First-principles data

compound & symmetry & case & method & calculated band gap [eV] & experimental value \\
\hline
Cu4P3Te4 & P-1 & - & DFT-r2SCAN & 0.7 & - \\
C16H24Cl2N2O4 & P-1 & (001) in-plane biaxial strain of -1% & HISS & 3.0 & - \\
CsRbAgBi & P21/m & - & DFT-PBEsol & 0.9 & - \\
MgHg3Se4 & Pc & uniaxially strained by +1% along [001] & DFT-HSE06 & 0.6 & - \\
Na2BaSrB2O6 & Cm & +1% biaxial strain in the (100) plane & DFT-HSE06 & 5.4 & - \\
Na2AlGaSSe3 & P1 & constrained to the Cu2AlGaSSe3 lattice & MS2 & 3.0 & - \\
VTaCSe2 & P3m1 & - & rev-vdW-DF2 & 0.0 & - \\
Mg2RuH6 & Fm-3m & +2% strain along [111], no Poisson relaxation & DFT-HSE06 & 4.5 & - \\
NbNi3Si2 & C2/m & - & HISS & 0.0 & - \\
Ru3Ga2B2 & Cmmm & constrained to the Ru3Al2B2 lattice & DFT-HSE06 & 0.0 & - \\
CdNbPt2 & P4/mmm & constrained to the MgNbPt2 lattice & SCAN+rVV10 & 0.0 & - \\
CaCu4In & F-43m & - & DFT-HSE06 & 0.0 & - \\
Zr2MnZn & P4/mmm & under 7.5 GPa & DFT-HSE06 & 0.0 & - \\
Ca2HgO3 & P-3m1 & - & DD-PBE0 & 2.7 & - \\
Sn5CdTe6 & C2/m & - & DFT-PBEsol & 0.0 & - \\
anosovite-type tantalum(V) nitride & - & uniaxially strained by -3% along [001] & HSE12s & 2.3 & - \\
Pb4MgSeTe4 & I4/mmm & constrained to the Pb4CdSeTe4 lattice & DFT-r2SCAN & 1.3 & - \\
tin(II) bromide & Pnma & uniaxially strained by +1.5% along [001] & DFT-HSE06 & 3.1 & unstrained SnBr2 (Pnma): band gap 3.4 eV (powder, 300 K, diffuse reflectance) \\
Sr2Ca3Ni2 & C2/m & constrained to the Sr2Ca3Pt2 lattice & DFT-r2SCAN & 0.0 & - \\
La2Ni4InSi3 & P-4m2 & - & DFT (LDA) & 0.0 & - \\
TaW5Mo4 & P4/mmm & (001) in-plane biaxial strain of +3% & r2SCAN-L & 0.0 & - \\
Au2TiF6 & P-31m & - & DFT-r2SCAN & 0.9 & - \\
HfSn2S2Se4 & Cm & +1.6% uniaxial strain along [010] & vdW-DF-cx & 0.4 & - \\
FeRhCu & P4/nmm & on the lattice of FeRhPd & DFT (LDA) & 0.0 & - \\